Ge4 Si3 Sn1 (P-4m2, tetragonal), [001] axis strained uniaxially by +0.8%; PBE; average volume per atom 23.8 Å³ per atom
Mn1 O2 Zn1 (P3m1, trigonal); rigid-ion Morse (force field) (remark: not the ground state); average volume per atom 12.7 Å³ per atom
Cd5 S1 Te4 (R3m, rhombohedral); Stillinger-Weber (force field); average volume per atom 32.0 Å³ per atom
K1 Li1 Te2 (P63/mmc, hexagonal); PBE; average volume per atom 35.8 Å³ per atom
C3 Mo1 Na1 (Pm-3m, cubic); PET-MAD-S 1.6 (machine-learned potential); average volume per atom 13.4 Å³ per atom
Ga3 In1 N4 (Pm, monoclinic), [010] axis strained uniaxially by -1%; GFN1-xTB (tight binding); average volume per atom 13.8 Å³ per atom
Al4 As1 P3 (I-42m, tetragonal); PBEsol; average volume per atom 21.0 Å³ per atom
tin ditelluride (SnTe2) (Fd-3m, cubic), -3% isotropic strain within the (001) plane; PBE+D3(BJ); average volume per atom 30.9 Å³ per atom
As1 In2 P1 (P3m1, trigonal); PBE+D3; average volume per atom 27.6 Å³ per atom
Mg4 S1 Se3 (Pm, monoclinic), [001] axis strained uniaxially by -1.2%; SevenNet-0 (machine-learned potential); average volume per atom 25.9 Å³ per atom
Br6 Cs1 Ge2 K1 (Pm, monoclinic); r2SCAN+D3(BJ); average volume per atom 35.0 Å³ per atom
Ag4 Ni1 Pd1 Sn2 (Pm, monoclinic), +1% isotropic strain within the (001) plane; PBEsol; average volume per atom 16.8 Å³ per atom
chalcopyrite AgGaS2 (I-42d); r2SCAN; average volume per atom 21.5 Å³ per atom; vs observed: volume 21.30 Å³/atom (diffraction)
Ge1 Mn3 (Pm-3n, cubic); PBEsol; average volume per atom 11.2 Å³ per atom
24R-silicon carbide (R3m, rhombohedral), +1.2% isotropic strain within the (0001) plane; LDA; average volume per atom 10.4 Å³ per atom; vs observed: unstrained SiC (24-layer polytype, R3m): volume 10.37 Å³/atom (diffraction)
As4 I1 K1 O6 (P6/mmm, hexagonal), +1.5% isotropic strain within the (0001) plane; PBE; average volume per atom 20.4 Å³ per atom; vs observed: unstrained As4 I1 K1 O6 (P6/mmm): volume 18.45 Å³/atom (diffraction)